Calculated properties

crystal & space group & system & expt. & method & remark & result \\
\hline
hexagonal CdS & P63mc & - & CdS (hexagonal, P63mc): density = 4.83 g/cm³ (293 K) & PBE & - & density 4.596 g cm⁻³; average nearest-neighbor distance ⟨d_NN⟩ 2.568 Å; cell parameter a 4.196 Å; cell length c 27.39 Å; ⟨d⟩ from the Cd site to its 4 NNs 2.569 Å \\
rhombohedral Li4BiNi3O8 & R-3m & - & - & r2SCAN & - & maximum local spin moment 1.460 μB \\
orthorhombic ordered In0.5Ga0.5Se0.25Te0.75 & Fmm2 & under biaxial strain of -0.75% in the (001) plane & - & PBE & - & E_strained − E_unstrained 0.592 meV/atom; half-trace of the in-plane stress tensor (compression negative) -0.382 GPa \\
wurtzite AlN & - & under biaxial strain of -2.4% in the (0001) plane & AlN (F-43m): highest zone-centre phonon = 646 cm⁻¹ (film, infrared spectroscopic ellipsometry) & SevenNet-l3i5 (machine-learned potential) & without LO-TO splitting & highest optical phonon frequency at Γ 750 cm^-1 \\
trigonal ordered Hg0.5Zn0.5S0.75Se0.25 & P3m1 & - & - & PBEsol0 & - & theoretical direct band gap 1.459 eV \\
hexagonal PdMnSi & P-62m & - & - & PET-OMat-S (machine-learned potential) & - & softest optical mode frequency at q = 0 (negative if unstable) 82.01 cm^-1 \\
trigonal Ga2CO & P3m1 & at 2.5 GPa & - & PET-MAD-S 1.6 (machine-learned potential) & - & average volume per atom 12.1 Å³/atom \\
Au2Ga2SeTe3 & Pmm2 & at 4.5 GPa & - & r2SCAN & - & near-Fermi-level density of states (DOS, window half-width ≈ 0.2 eV) 0.375 states/eV per atom \\
TaNb3N4 & Pmm2 & - & - & PBEsol & without LO-TO splitting & highest optical phonon frequency at Γ 614 cm^-1 \\
GeSSe & - & free-standing 2D crystal & - & PBE & without LO-TO splitting & highest optical phonon frequency at Γ 360 cm^-1 \\
tetragonal LiZnPO4 & I-4 & - & - & r2SCAN & - & theoretical direct band gap 5.772 eV \\
tetragonal KLaSn2O6 & P4/mmm & - & - & MACE-MPA-0 (machine-learned potential) & - & average volume per atom 13.8 Å³/atom \\
HT-LiCoO2 & - & - & volume = 8.04 Å³/atom (298 K, diffraction) & r2SCAN & - & average volume per atom 7.9 Å³/atom \\
RbNiCl3 & P63/mmc & - & - & r2SCAN & - & softest optical mode frequency at q = 0 (negative if unstable) 42.71 cm^-1 \\
rhombohedral ordered Ga0.5Al0.5Sb & R3m & - & - & PET-MAD-S 1.6 (machine-learned potential) & - & average volume per atom 29.2 Å³/atom \\
monoclinic ordered Sn0.4Ge0.6S0.2Se0.8 & Cm & under biaxial strain of +0.5% in the (001) plane & - & PET-OMat-S (machine-learned potential) & - & average volume per atom 25.4 Å³/atom \\